First-principles data

Experimentally, Ni0.5Pt0.5 (alloy, Fm-3m) has an ordered moment of 0.28 μB (for Ni, magnetic diffuse neutron scattering). When the Pt-Ni compound PtNi (space group R-3m) is calculated with PBEsol, the density of states within about 0.2 eV of the Fermi level is 1.477 states/eV per atom, the mean Fermi velocity is 3.334 10⁵ m/s, the spin polarisation near the Fermi level is -63.34 % and the largest spin moment on one atom is 0.766 μB.

We ran PET-OMat-S (machine-learned potential) on CsInW2O8 (cesium indium tungsten oxide) (space group P-3m1) and found that its elastic constant C44 is 20.10 GPa, its Poisson's ratio (Hill average) is 0.207, its longitudinal speed of sound in a polycrystal is 3.288 km/s, its transverse speed of sound in a polycrystal is 1.999 km/s and its elastic Debye temperature is 234.2 K.

We ran PBEsol on BeZn5SSe5 (space group Pm) and found that its bulk modulus is 69 GPa.

When Pt2Cu2AsPS4 (space group Cm) is calculated with r2SCAN, the lowest optical phonon at the zone centre (negative if imaginary) is 84.70 cm⁻¹.

We ran PBEsol on KNa2SbO4 (space group I-42m) (with the lattice vectors of RbNa2SbO4) (remark: without LO-TO splitting) and found that its top optical phonon is 687 cm-1.

We ran MACE-MPA-0 (machine-learned potential) on the Nb-Mn-Al compound NbMnAl2 (space group Imm2) and found that its highest zone-centre vibration of the computed cell is 382.7 cm⁻¹.

When Mg5ZnO6 (magnesium zinc oxide) (space group P-6m2) ((11-20) biaxial strain, ε = +2%) is calculated with PET-OMAD-S (machine-learned potential), the mean lattice thermal conductivity at 300 K is 19.33 W/(m K), the lattice thermal conductivity across the c axis at 300 K is 18.57 W/(m K), the lattice thermal conductivity along the c axis at 300 K is 20.85 W/(m K) and the mean lattice thermal conductivity at 300 K with a single isotope of each element is 20.02 W/(m K).

When CaIn2O4 (calcium indium oxide) (space group P2_1/m) is calculated with rMS-RPBEl, the energy of formation is -1.77 eV/atom.

We ran r2SCAN on Pb6MgSe7 (lead magnesium selenide) (space group I4/mmm) (with the lattice vectors of Pb6CdSe7) and found that its mean distance to the nearest neighbour is 2.908 Å and its mean distance from the Mg site to its 6 nearest neighbours is 2.943 Å.

When Ga2Al2BP5 (space group R3m) is calculated with r2SCAN, the lowest optical phonon at the zone centre (negative if imaginary) is 62.44 cm⁻¹, the mean lattice thermal conductivity at 300 K is 17.17 W/(m K), the lattice thermal conductivity across the c axis at 300 K is 18.51 W/(m K) and the mean lattice thermal conductivity at 300 K with a single isotope of each element is 17.41 W/(m K).

We ran r²SCAN+D3(BJ)+SOC on InGa2BAs4 (space group R3m) (remark: doubtful: it includes the strain energy of another functional's geometry) and found that its energy of formation is -0.13 eV/atom.

We ran PBEsol on CaLu2O4 (calcium lutetium oxide) (space group Cmcm) and found that its static permittivity is 22.4.

When MgPbHgSnTe4 (space group P2/m) is calculated with PBEsol (remark: doubtful: differences from other cells or methods may come from unequal k-meshes, smearings or other settings; without LO-TO splitting), the top optical phonon is 179 cm-1.

We ran r2SCAN on the Mn-Pt compound MnPt2 (space group Immm) (remark: not the ground state) and found that its net moment is 1.41 μB/atom.

We ran PBEsol on the V-Ta-Mo compound V6TaMo (space group P4/mmm) and found that its volume is 13.8 Å³/atom.

We ran PET-OMAD-S (machine-learned potential) on NbW3CN3 (space group P-6m2) and found that its shear modulus (Hill average) is 181.9 GPa, its Young's modulus (Hill average) is 466.0 GPa, its elastic constant C11 is 567.0 GPa, its elastic constant C12 is 209.4 GPa, its elastic constant C13 is 242.8 GPa and its elastic constant C33 is 688.8 GPa.

When Ag2SiS3 (space group P2_1/c) is calculated with r2SCAN (remark: without LO-TO splitting), the top optical phonon is 592 cm-1.

We ran PBEsol on ordered Ge0.9Si0.1 (space group I-4) and found that its elastic constant C44 is 61.12 GPa, its Poisson's ratio (Hill average) is 0.212, its Vickers hardness (empirical estimate) is 7.545 GPa, its longitudinal speed of sound in a polycrystal is 5.213 km/s, its transverse speed of sound in a polycrystal is 3.152 km/s and its elastic Debye temperature is 367.4 K.

We ran r2SCAN on ordered Sc0.5Al0.5N (space group P4/mmm) (P = 6 GPa) and found that its lattice constant a is 3.025 Å, its lattice constant c is 4.288 Å, its density is 4.230 g/cm³, its mean distance to the nearest neighbour is 2.139 Å, its shortest distance from Sc to its first shell of neighbours is 2.139 Å and its longest distance from Sc to its first shell of neighbours is 2.144 Å.

When PbCd3Se3Te (space group Pmm2) (+1.5% biaxial strain in the (010) plane) is calculated with MACE-MPA-0+D3(BJ) (machine-learned potential), the volume is 33.5 Å³/atom.

We ran HSE06 on TiSi2C3 (space group P3m1) ((10-10) biaxial strain, ε = +1%) and found that its calculated band gap is 1.82 eV.

We ran MACE-MPA-0 (machine-learned potential) on Y2CuZnAs2O2 (space group P-4m2) and found that its shear modulus (Hill average) is 37.38 GPa, its Young's modulus (Hill average) is 98.99 GPa, its elastic constant C11 is 167.7 GPa, its elastic constant C12 is 61.69 GPa, its elastic constant C13 is 65.48 GPa and its elastic constant C33 is 128.8 GPa.

In experiments on SiC (3C, F-43m) at ambient pressure, the smallest direct gap is 5.8 eV (X5v-X1c critical point transition, assigned with band calculation, reflectivity). We ran HSE06 on SiC (space group Imm2) (P = 4 GPa) and found that its calculated smallest direct gap is 2.476 eV.

We ran PBEsol on Ga7NP6 (space group R3m) and found that its volume is 18.8 Å³/atom.